Computed values

compound	symmetry	case	theory	volume per atom [Å³ per atom]	experiment
HfReV	Imma	-	PBEsol	16.3	-
YSc2Ga2N5	Imm2	-	PET-MAD-S 1.6+D3(BJ) (machine-learned potential)	11.3	-
AgNbO3	P4/mbm	-1% biaxial strain in the (001) plane	PBEsol	11.7	unstrained AgNbO3 (Pbcm): volume = 12.15 Å³/atom (292 K, diffraction)
Fe2NiPt	I4/mmm	-	PBEsol	12.1	-
SSeZn2	P-4m2	-	PET-OMAD-S (machine-learned potential)	20.7	-
GeSiW	Ibam	-1.2% uniaxial strain along [010]	PBEsol	14.0	-
titanium nitride	P63/mmc	-	PET-OMat-S (machine-learned potential)	9.9	TiN (Fm-3m): volume = 9.49 Å³/atom (diffraction)
Al2As3Ga2P	P-4m2	-0.5% biaxial strain in the (001) plane	r2SCAN	22.1	-
W2Ti2Si3Ge	Pmm2	-	PET-OMat-S (machine-learned potential)	15.0	-
NPY2	R-3m	-	PBEsol	17.8	-
TaNbP2	P3m1	-	PBE	19.7	-
Al8CaY	Cmmm	-	PET-OMAD-S (machine-learned potential)	20.1	-
MoN2Zr	P-6m2	-	PBE	11.0	-
vanadium	Im-3m	-	PET-MAD-S 1.6 (machine-learned potential)	13.5	volume = 13.88 Å³/atom (diffraction)
AlCu2InO5	P63/mmc	-	PBEsol	11.2	-
AgAl2Cu4Ni	R3m	-	PET-OMat-S (machine-learned potential)	13.0	-
H4K2Mg	I4/mmm	-	PBE+D3(BJ)	15.3	volume = 15.82 Å³/atom (diffraction)
rosiaite-type calcium metaantimonate	-	+1.6% biaxial strain in the (10-10) plane	PBEsol	13.7	unstrained CaSb2O6 (P-31m): volume = 13.27 Å³/atom (294 K, diffraction)
sodium thioarsenate	P-421c	-	PBE	22.7	-
V4Zn5	I4/mmm	-	PBEsol	13.3	volume = 14.22 Å³/atom (diffraction)
RbFeF4	P4/mmm	-	PBEsol	16.1	RbFeF4 (Pbcm): volume = 15.30 Å³/atom (diffraction)
Fe4Ni	Fmmm	-1% biaxial strain in the (001) plane	PBEsol	10.7	-
1T-rhodium ditelluride	-	-	MACE-MPA-0 (machine-learned potential)	25.3	RhTe2 (Pa-3): volume = 22.27 Å³/atom (diffraction)
Bi4Nb3Ta	Pmm2	-	PBEsol	22.8	-